Computed values

PET-OMat-S (machine-learned potential) gives InGa3Al2N6 (Cm) (+3% biaxial strain in the (001) plane) an energy relative to the unstrained cell of 20.19 meV/atom and a mean in-plane stress, positive in tension of 8.646 GPa.
PET-OMAD-S (machine-learned potential) predicts that NbZrTi₂Si₄ (Pmmm) ([001] axis strained uniaxially by +2.4%) has an energy relative to the unstrained cell of 4.213 meV/atom and a uniaxial stress, positive in tension of 3.522 GPa.
LDA gives Fe₂RhCoAl₄ (P4/mmm) (remark: doubtful) a density of states within about 0.2 eV of the Fermi level of 0.721 states/eV per atom.
GGA-PBE predicts that In₄GaAl₂As₇ (R3m) has an energy of formation of -0.30 eV per atom.
GGA-PBE predicts that a sheet of Hf₂TiSe₆ (in-plane uniaxial ε = +1%, ⊥ shortest lattice translation) has an electron affinity of 5.18 eV.
EAM (force field) gives Fe₂Co₃Pt (Cmmm) (+0.8% (100) biaxial strain) an energy relative to the unstrained cell of 1.727 meV/atom and a mean in-plane stress, positive in tension of 2.964 GPa.
PET-MAD-S 1.6 (machine-learned potential) predicts that LiAu3 (I4/mmm) (+1.5% biaxial strain in the (001) plane) has a volume of 16.8 Å³ per atom. Experiment gives unstrained LiAu3 (Pm-3m) a volume of 15.68 Å³/atom (diffraction).
GGA-PBEsol predicts that Ba₂ZrNbO₆ (P4/mmm) has a density of states within about 0.2 eV of the Fermi level of 0.217 states/eV per atom.
GGA-PBEsol gives RhIrO₄ (Cmmm) (pressure: 12 GPa) a lattice constant a of 6.200 Å, a lattice constant b of 6.240 Å, a lattice constant c of 3.096 Å, a density of 9.957 g/cm³, a mean distance to the nearest neighbour of 1.916 Å and a shortest distance from Ir to its first shell of neighbours of 1.900 Å.
PBE+U predicts that Gd2SmFe6Ni3 (R-3m) has an energy of formation of -0.11 eV per atom.
GGA-PBE gives IrPtCu6 (P-6m2) a volume of 12.8 Å³ per atom.
GGA-PBE predicts that diopside (CaMgSi2O6) (C2/c) (-1.5% uniaxial strain along [010]) has a volume of 11.3 Å³ per atom. As measured, unstrained CaMgSi2O6 (C2/c) has a volume of 10.98 Å³/atom (diffraction).
PBE+D3(BJ) gives cotunnite-type CaH₂ (Pnma) (-2.4% (010) biaxial strain) a volume of 11.0 Å³ per atom. As measured, unstrained CaH2 (Pnma) has a volume of 11.98 Å³/atom (diffraction).
LDA predicts that Ga2PAs (P3m1) (+3% biaxial strain in the (0001) plane) has a volume of 22.0 Å³ per atom.
GGA-PBEsol gives Be12Ti (I4/mmm) (remark: doubtful: it includes the strain energy of another functional's geometry) an energy of formation of -0.14 eV per atom.
GGA-PBE predicts that a sheet of BiSb₃Te₆ (+3% in-plane biaxial strain) has a calculated smallest direct gap of 0.891 eV.
GFN1-xTB (tight binding) gives GaP (R3̄m) a transverse speed of sound in a polycrystal of 3.061 km/s and an elastic Debye temperature of 353.6 K. Experimentally, GaP (F-43m) has a transverse speed of sound of 3.75 km/s. Experimentally, GaP (sphalerite, F-43m) has a Debye temperature of 446 K.
r²SCAN gives YCo4B (P6/mmm) (spins ferromagnetic) a net moment of 0.78 μB per atom. Measurements on YCo4B (CeCo4B type, P6/mmm) find a saturation moment per atom of 0.442 μB (4.2 K).
LDA predicts that L12 Pt₃Fe (Pm3̄m) (remark: not the ground state) has a density of states within about 0.2 eV of the Fermi level of 1.259 states/eV per atom, a mean Fermi velocity of 2.904 10⁵ m/s, a spin polarisation near the Fermi level of -38.74 % and a largest spin moment on one atom of 2.968 μB. In experiments on it, the ordered moment is 3.3 μB (for Fe).
GGA-PBE gives ErZr₂V₃Si₆ (Immm) a volume of 16.1 Å³ per atom.
HSEsol gives Pb₂TiSnO₆ (I4mm) (+1.6% (001) biaxial strain) a calculated smallest direct gap of 3.498 eV.
r²SCAN+rVV10 gives NiTa₂P₃F₃ (Cm) an energy of formation of -1.26 eV per atom.
LDA gives ordered Sn₀.₇₅Si₀.₂₅ (P3m1) ([0001] axis strained uniaxially by -2.25%) a density of states within about 0.2 eV of the Fermi level of 0.098 states/eV per atom.
GGA-PBEsol predicts that PtNiGeSi (Pm) (+2% (100) biaxial strain) has a volume of 14.3 Å³ per atom.